1. orthorhombic Rb5LiS6 in Amm2, orthorhombic: DFT (PBE) crystallographic density D_x 2.484 g cm⁻³, average nearest-neighbor distance 2.649 angstrom, lattice parameter along the a axis 6.141 angstrom, length of lattice vector b 15.79 angstrom, lattice parameter c 8.640 angstrom, mean distance d_avg of the 6 nearest atoms from the Rb site 3.373 angstrom
2. CoAuSn8 in C222: DFT (PBE) crystallographic density D_x 8.162 g cm⁻³, average nearest-neighbor distance 2.729 angstrom, lattice parameter along the a axis 6.526 angstrom, length of lattice vector b 11.54 angstrom, lattice parameter c 6.513 angstrom, mean distance d_avg of the 8 nearest atoms from the Co site 2.710 angstrom
3. β-AlGaO3: DFT (PBE) crystallographic density D_x 4.710 g cm⁻³, average nearest-neighbor distance 1.866 angstrom, lattice parameter along the a axis 12.16 angstrom, length of lattice vector b 2.992 angstrom, lattice parameter c 5.785 angstrom, β angle of the conventional unit cell 104.3 degrees
4. Fe3Ir4Ni2Si3 in P-3m1: DFT (PBE) crystallographic density D_x 12.36 g cm⁻³, average nearest-neighbor distance 2.433 angstrom, lattice parameter along the a axis 4.153 angstrom, lattice parameter c 10.23 angstrom, average first-shell bond length around the Ir site 2.659 angstrom
5. cubic LuH2, ε_biax = +0.75% in the (110) plane: r2SCAN meta-GGA crystallographic density D_x 9.338 g cm⁻³, average nearest-neighbor distance 2.166 angstrom, shortest Lu–neighbor distance in the first coordination shell 2.166 angstrom, longest Lu bond length in the first coordination shell 2.174 angstrom, lattice strain Δd/d_0 of the (110) planes -0.355 %; vs measured: unstrained LuH2 (fluorite, Fm-3m): density 9.22 g/cm³
6. rhombohedral Ba2BiSbO6: r2SCAN meta-GGA crystallographic density D_x 7.404 g cm⁻³, average nearest-neighbor distance 2.186 angstrom, lattice parameter along the a axis 6.082 angstrom, lattice parameter c 14.73 angstrom, minimum nearest-neighbour distance for Bi 2.321 angstrom; vs measured: a = 6.057, c = 14.781 Å (diffraction)
7. cubic Fe2AuGa in Fm-3m, cubic: DFT (PBEsol) crystallographic density D_x 11.76 g cm⁻³, average nearest-neighbor distance 2.589 angstrom, lattice parameter along the a axis 5.978 angstrom, mean distance d_avg of the 8 nearest atoms from the Au site 2.589 angstrom
8. hexagonal Cd3B2Sn3C2 in P-6m2, hexagonal: DFT (PBE) crystallographic density D_x 6.684 g cm⁻³, average nearest-neighbor distance 2.340 angstrom, lattice parameter along the a axis 3.871 angstrom, average first-shell bond length around the Sn site 2.339 angstrom
9. cubic NbN in Fm-3m, cubic: DFT (PBEsol) crystallographic density D_x 8.501 g cm⁻³, lattice parameter along the a axis 4.371 angstrom, mean distance d_avg of the 6 nearest atoms from the Nb site 2.186 angstrom; vs measured: density 8.43 g/cm³ (B1 (NaCl)), a = 4.4 Å (fcc)
10. orthorhombic ZrPtSi in Pnma, orthorhombic: DFT (PBEsol) crystallographic density D_x 10.84 g cm⁻³, average nearest-neighbor distance 2.564 angstrom, lattice parameter along the a axis 6.578 angstrom, length of lattice vector b 3.888 angstrom, lattice parameter c 7.536 angstrom, mean distance d_avg of the 15 nearest atoms from the Zr site 3.040 angstrom; vs measured: a = 6.597, b = 3.902, c = 7.54 Å (powder XRD, on the paper's own axes)
11. hexagonal SbBN2 in P-6m2, hexagonal: rev-vdW-DF2 crystallographic density D_x 4.827 g cm⁻³, average nearest-neighbor distance 1.966 angstrom, lattice parameter along the a axis 3.406 angstrom, lattice parameter c 5.500 angstrom, mean distance d_avg of the 3 nearest atoms from the Sb site 1.966 angstrom
12. rock-salt BN: rVV10 crystallographic density D_x 3.753 g cm⁻³, average nearest-neighbor distance 1.764 angstrom, lattice parameter along the a axis 3.528 angstrom, minimum nearest-neighbour distance for B 1.764 angstrom; vs measured: BN (cubic, zinc blende, F-43m): density 3.4863 g/cm³ (X-ray diffraction)
13. tetragonal Mn3Co3In2 in P-4m2, tetragonal: DFT (PBEsol) crystallographic density D_x 8.739 g cm⁻³, average nearest-neighbor distance 2.654 angstrom, lattice parameter along the a axis 3.765 angstrom, lattice parameter c 7.656 angstrom, mean distance d_avg of the 12 nearest atoms from the In site 2.677 angstrom
14. GaAl2P3 in P3m1: DFT (PBEsol) crystallographic density D_x 2.949 g cm⁻³, average nearest-neighbor distance 2.362 angstrom, lattice parameter along the a axis 3.860 angstrom, lattice parameter c 9.451 angstrom, mean distance d_avg of the 4 nearest atoms from the P site 2.364 angstrom
15. rhombohedral Ca2O in R-3m, rhombohedral: PBE+D3(BJ) crystallographic density D_x 2.536 g cm⁻³, average nearest-neighbor distance 2.451 angstrom, lattice parameter along the a axis 3.515 angstrom, lattice parameter c 17.65 angstrom, mean distance d_avg of the 6 nearest atoms from the O site 2.451 angstrom
16. Ga2InAl2N5 in R3m: DFT (PBEsol) crystallographic density D_x 6.561 g cm⁻³, average nearest-neighbor distance 2.099 angstrom, lattice parameter along the a axis 2.995 angstrom, lattice parameter c 36.98 angstrom, mean distance d_avg of the 6 nearest atoms from the Ga site 2.112 angstrom
17. tetragonal CoPt2Ni9 in P4/mmm, tetragonal: DFT (PBEsol) crystallographic density D_x 12.03 g cm⁻³, average nearest-neighbor distance 2.478 angstrom, lattice parameter along the a axis 3.563 angstrom, lattice parameter c 10.63 angstrom, mean distance d_avg of the 12 nearest atoms from the Co site 2.464 angstrom
18. orthorhombic TiSi2O6 in C222, orthorhombic: DFT (PBEsol) crystallographic density D_x 2.344 g cm⁻³, average nearest-neighbor distance 1.643 angstrom, lattice parameter along the a axis 5.155 angstrom, length of lattice vector b 9.434 angstrom, lattice parameter c 5.826 angstrom, mean distance d_avg of the 4 nearest atoms from the Ti site 1.801 angstrom
19. hexagonal Fe3TlSe3 in P63/m, hexagonal, collinear AFM, moments changing sign from one (0001) plane to the next: DFT (PBE) crystallographic density D_x 6.851 g cm⁻³, average nearest-neighbor distance 2.570 angstrom
20. tetragonal LaNbO4 in P-4m2, tetragonal: r2SCAN meta-GGA crystallographic density D_x 6.493 g cm⁻³, average nearest-neighbor distance 2.154 angstrom, lattice parameter along the a axis 3.619 angstrom, lattice parameter c 5.776 angstrom, mean distance d_avg of the 4 nearest atoms from the La site 2.286 angstrom; vs measured: LaNbO4 (monoclinic, C2/c): density 5.906 g/cm³ (powder, X-ray density, XRD unit cell)
21. norsethite BaMgC2O6 in R-3c, rhombohedral: DFT (PBE) crystallographic density D_x 3.689 g cm⁻³, average nearest-neighbor distance 1.525 angstrom, lattice parameter along the a axis 5.056 angstrom, lattice parameter c 34.37 angstrom, minimum nearest-neighbour distance for Mg 2.091 angstrom; vs measured: a = 5.021, c = 33.581 Å (single crystal, 293 K, single-crystal X-ray diffraction); BaMgC2O6 (norsethite, R32): density 3.74 g/cm³ (single crystal, natural)
22. cubic Cu2Se in Pn-3m, cubic: DFT (PBEsol) crystallographic density D_x 5.012 g cm⁻³, average nearest-neighbor distance 2.230 angstrom, lattice parameter along the a axis 5.149 angstrom, mean distance d_avg of the 4 nearest atoms from the Se site 2.230 angstrom; vs measured: Cu2Se (cubic, Fm-3m): density 6.71 g/cm³
23. WCo2Al in Fm-3m, spins alternating (110) planes: DFT (PBEsol) crystallographic density D_x 11.04 g cm⁻³, average nearest-neighbor distance 2.524 angstrom
24. tetragonal In2AlP2Sb in I4mm, tetragonal: DFT (PBE) crystallographic density D_x 5.143 g cm⁻³, average nearest-neighbor distance 2.625 angstrom, lattice parameter along the a axis 3.704 angstrom, lattice parameter c 20.73 angstrom, average first-shell bond length around the Al site 2.637 angstrom
25. BiScO3 in R3c: DFT (PBEsol) crystallographic density D_x 7.420 g cm⁻³, average nearest-neighbor distance 2.106 angstrom, lattice parameter along the a axis 5.718 angstrom, lattice parameter c 14.32 angstrom, mean distance d_avg of the 6 nearest atoms from the Sc site 2.117 angstrom
26. hexagonal NiSb in P63/mmc, hexagonal, starting prototype: wurtzite: r2SCAN meta-GGA crystallographic density D_x 7.213 g cm⁻³, average nearest-neighbor distance 2.497 angstrom, lattice parameter along the a axis 4.325 angstrom, lattice parameter c 5.130 angstrom, minimum nearest-neighbour distance for Ni 2.497 angstrom; vs measured: a = 3.946, c = 5.148 Å (breithauptite); NiSb (breithauptite, P63/mmc): density 8.42 g/cm³ (natural mineral, minor Co and As)
27. cubic BSb: DFT (PBEsol) crystallographic density D_x 6.142 g cm⁻³, average nearest-neighbor distance 2.266 angstrom, lattice parameter along the a axis 5.234 angstrom, mean distance d_avg of the 4 nearest atoms from the Sb site 2.266 angstrom
28. cubic IrSi in P213, cubic: DFT (PBE) crystallographic density D_x 13.51 g cm⁻³, average nearest-neighbor distance 2.481 angstrom, lattice parameter along the a axis 4.767 angstrom, mean distance d_avg of the 13 nearest atoms from the Ir site 2.746 angstrom; vs measured: IrSi (Pnma): density 13.1 g/cm³
29. rhombohedral NaLiTa2O6 in R3, rhombohedral: DFT (PBEsol) crystallographic density D_x 6.745 g cm⁻³, average nearest-neighbor distance 1.986 angstrom, lattice parameter along the a axis 5.284 angstrom, lattice parameter c 14.90 angstrom
30. trigonal InAl4PN6 in P3m1, trigonal: DFT-LDA crystallographic density D_x 4.199 g cm⁻³, average nearest-neighbor distance 1.876 angstrom, lattice parameter along the a axis 3.207 angstrom, lattice parameter c 15.00 angstrom, average first-shell bond length around the P site 1.712 angstrom
31. orthorhombic MgAl3 in Cmmm, orthorhombic: DFT (PBEsol) crystallographic density D_x 2.494 g cm⁻³, average nearest-neighbor distance 2.909 angstrom, lattice parameter along the a axis 5.818 angstrom, length of lattice vector b 8.196 angstrom, lattice parameter c 2.939 angstrom, mean distance d_avg of the 12 nearest atoms from the Mg site 2.915 angstrom
32. trigonal ScBN2 in P3m1, trigonal: DFT (PBEsol) crystallographic density D_x 3.481 g cm⁻³, average nearest-neighbor distance 1.688 angstrom, lattice parameter along the a axis 3.044 angstrom, lattice parameter c 4.980 angstrom, mean distance d_avg of the 4 nearest atoms from the Sc site 2.008 angstrom